2H beta-GaSe, (0001)-plane biaxial strain: -2.25%, cell clamped out of plane by PET-MAD-S 1.6+D3(BJ) (machine-learned potential) -> strain-induced change in total energy 10.37 meV/atom, mean biaxial stress (tension positive) -3.203 GPa
hexagonal CdS (space group P63mc, hexagonal), cell parameters taken from CdSe by HSE06@PBE -> calculated band gap E_g 1.76 eV [measured: unstrained CdS (wurtzite, P63mc): band gap = 2.42 eV (at Γ)]
rhombohedral MgSnO3 (space group R32, rhombohedral), external pressure of 5 GPa by rigid-ion Morse (force field) -> average volume per atom 11.0 A^3/atom
trigonal TiNb (space group P3m1, trigonal) by PBEsol -> formation energy from the elements 0.16 eV/atom
hexagonal CdBi2 (space group P6/mmm, hexagonal), cell parameters taken from TlBi2 by PBE -> in-plane ρλ product 12.21 10⁻¹⁶ Ω m², ρ_0λ along c 8.256 10⁻¹⁶ Ω m²
B1 YN, +1.6% [110] uniaxial strain by PBEsol -> average volume per atom 14.4 A^3/atom [measured: unstrained YN (Fm-3m): volume = 14.50 Å³/atom (diffraction)]
tetragonal Ba2SbVO6 (space group P4/mmm, tetragonal) by PET-OMat-S (machine-learned potential) -> elastic stiffness constant C44 89.69 GPa
orthorhombic PbAs2S4 (space group Pnma, orthorhombic), external pressure of 4 GPa by PBE -> lattice parameter a 8.847 Å, lattice parameter b 3.701 Å, c 17.85 Å, density ρ 5.514 g/cm³, nearest-neighbor distance averaged over all atoms 2.450 Å, shortest S–X distance (X in the first shell) 2.296 Å [measured: PbAs2S4 (Pnma): a = 7.89, b = 4.19, c = 19.62 Å (diffraction, on the paper's own axes); PbAs2S4 (sartorite, P21/c) at ambient pressure: density = 5.1 g/cm³ (directly measured, natural mineral)]
orthorhombic TlInAsBr (space group Fmmm, orthorhombic) by PBEsol -> lattice parameter a 7.053 Å, lattice parameter b 10.83 Å, c 11.64 Å, density ρ 7.082 g/cm³, nearest-neighbor distance averaged over all atoms 2.847 Å, shortest As–X distance (X in the first shell) 2.648 Å
triclinic MgCdZn2O4 (space group P1, triclinic), P1 ordering, 73% unlike pairs by SevenNet-l3i5 (machine-learned potential) -> compression modulus 114 GPa
tetragonal NaAuF4 (space group I4/mcm, tetragonal), ε_biax = +1% in the (110) plane by PBE (remark: doubtful) -> orientationally averaged effective hole mass (harmonic average) 2.506 mₑ
L11 PtCu (space group R-3m, rhombohedral) by PBE -> average volume per atom 14.1 A^3/atom
monoclinic ordered Ge0.25Si0.75O2 (space group C2/m, monoclinic), ε_biax = -0.5% in the (100) plane by revPBE+D3(BJ) -> effective mass of electrons 0.45 mₑ
Ga2Al3PSb4 (space group R3m) by PET-OMat-S (machine-learned potential) -> average volume per atom 28.1 A^3/atom
tetragonal Cd2ZnSe3 (space group I-4m2, tetragonal) by PET-MAD-S 1.6 (machine-learned potential) -> shear modulus (VRH average) 19.70 GPa, E_VRH 52.46 GPa, elastic stiffness constant C11 81.83 GPa, elastic stiffness constant C12 27.53 GPa, elastic stiffness constant C13 44.25 GPa, elastic stiffness constant C33 71.01 GPa
orthorhombic ZnHgSeTe (space group Pmm2, orthorhombic) by PET-OMat-S (machine-learned potential) -> shear modulus (VRH average) 17.75 GPa, E_VRH 46.72 GPa, polycrystalline Poisson's ratio ν (Hill average) 0.316, polycrystalline longitudinal sound velocity 3.176 km/s, aggregate shear-wave velocity V_S 1.648 km/s, θ_D from elastic constants 176.7 K